Simulation summary

Formula, Space group, Case, Functional, Remark, Result, measured
ordered InSe₀.₅S₀.₅, "Cm, #8", "Cm ordered phase, 50% dissimilar pairs", PBE+D3(BJ), -, theoretical density 5.086 g/cc; mean nearest-neighbour (NN) spacing 2.575 Å; unit-cell parameter a 16.56 Å; lattice constant b 3.959 Å; c 13.70 Å; lattice parameter β (conventional cell) 97.84 °, -
Ru3Ni, Immm, at 4.5 GPa, LDA, -, N(E) within ~0.2 eV of EF 1.091 states/eV per atom; avg. Fermi velocity vF 3.526 10⁵ m/s, -
MgGe2Br6, P-3m1, on the lattice of CdGe2Br6, rSCAN, -, theoretical energy gap 2.59 eV, -
ordered Sn₀.₅Si₀.₅C, "P-4m2, #115", -, HSE06@PBE, -, theoretical smallest direct gap 2.816 eV, -
RbFeF₄ (rubidium iron fluoride), "P4/mmm, #123", -, GGA-PBEsol, -, unit-cell parameter a 3.886 Å; c 6.405 Å; theoretical density 3.731 g/cc; mean nearest-neighbour (NN) spacing 2.098 Å, -
NbReS₄ (niobium rhenium sulfide), "P-6m2, #187", -, LDA, doubtful: it includes the strain energy of another functional's geometry, formation energy -0.88 eV/atom, -
ordered Ba₀.₅Sr₀.₅RuO₃, "Amm2, #38", -, SevenNet-0 (machine-learned potential), without LO-TO splitting, ω_max(Γ) 461 cm-1, -
ordered Hf₀.₅Zr₀.₅O₂, "I4₁/a, #88", "(001) biaxial strain, ε = +1.5%", GGA-PBEsol, -, volume per atom 11.2 Å3/atom, -
tetragonal perovskite BaTiO₃, -, -, GGA-PBE, -, theoretical smallest direct gap 2.268 eV, "smallest direct gap 3.05 eV (298 K, optical absorption)"
O10 Sb1 Sr5 V2, "Cm, #8", -, PBE+U, -, highest spin magnetic moment among all atomic sites 1.780 μB, -
As1 Ge1 P1 Zn1, "R3m, #160", "(0001) biaxial strain, ε = +2%", PET-OMAD-S (machine-learned potential), -, volume per atom 21.8 Å3/atom, -
C1 N1 Nb1 Ta1, "R3m, #160", "+3% biaxial strain in (11-20), no Poisson relaxation", PET-OMat-S (machine-learned potential), -, total energy per atom referenced to zero strain 38.84 meV per atom; mean in-plane normal stress in the tension-positive convention 16.98 GPa, -
BaCrSb₂ (barium chromium antimonide), "I4/mmm, #139", +1.5% uniaxial deformation along [001], GGA-PBE, -, unit-cell parameter a 4.388 Å; c 25.44 Å; theoretical density 5.870 g/cc; mean nearest-neighbour (NN) spacing 3.044 Å; shortest Sb nearest-neighbour distance 2.754 Å; largest Sb–ligand distance in the first coordination shell 3.103 Å, -
LiLa₄AuO₈ (lithium lanthanum gold oxide), "Cmmm, #65", -, GGA-PBE, -, me* 1.27 m0, -
Fe-Pd compound Fe₃Pd, "C2/m, #12", -, GGA-PBEsol, -, theoretical density 9.216 g/cc; mean nearest-neighbour (NN) spacing 2.540 Å; unit-cell parameter a 9.011 Å; lattice constant b 5.196 Å; c 4.492 Å; lattice parameter β (conventional cell) 110.1 °, -
IrNi3Si8, R-3m, -, GGA-PBE, -, N(E) within ~0.4 eV of EF 0.264 states/eV per atom, -
Na-Ag-Tl compound Na₄AgTl₃, "P-4m2, #115", -, GGA-PBEsol, doubtful, N(E) within ~0.2 eV of EF 0.361 states/eV per atom, -
Co-Pt compound CoPt, "Pm-3m, #221", -, GGA-PBE, -, volume per atom 13.7 Å3/atom, CoPt (P4/mmm): volume 13.34 Å³/atom (diffraction)
W2SeTe3, P3m1, -1.5% uniaxial strain along [1-100], rev-vdW-DF2, -, unit-cell parameter a 3.439 Å; c 13.90 Å; theoretical density 9.592 g/cc; mean nearest-neighbour (NN) spacing 2.667 Å; shortest Te nearest-neighbour distance 2.717 Å; largest Te–ligand distance in the first coordination shell 2.736 Å, -
C, "Fd-3m, #227", -, GGA-PBEsol, without LO-TO splitting, ω_max(Γ) 1306 cm-1, "highest zone-centre phonon 1333 cm⁻¹ (diamond, single crystal, confocal micro-Raman)"
BaPbF₄ (barium lead fluoride), "P4/nmm, #129", -, optB88-vdW, -, me* 0.59 m0, -
AlSb2PTe5, P3m1, -, rev-vdW-DF2, -, theoretical density 6.017 g/cc; mean nearest-neighbour (NN) spacing 2.939 Å; unit-cell parameter a 4.210 Å; c 16.89 Å; mean bond length between the P site and its 6 nearest neighbours 2.896 Å, -
BiNiO3, R3c, -0.8% biaxial strain in the (0001) plane, revPBE, -, N(E) within ~0.2 eV of EF 0.527 states/eV per atom; total energy per atom referenced to zero strain 1.177 meV per atom; mean in-plane normal stress in the tension-positive convention -2.116 GPa, -
corundum-type In2O3, R-3c, -, GGA-PBE, -, volume per atom 13.3 Å3/atom, volume 12.61 Å³/atom (diffraction)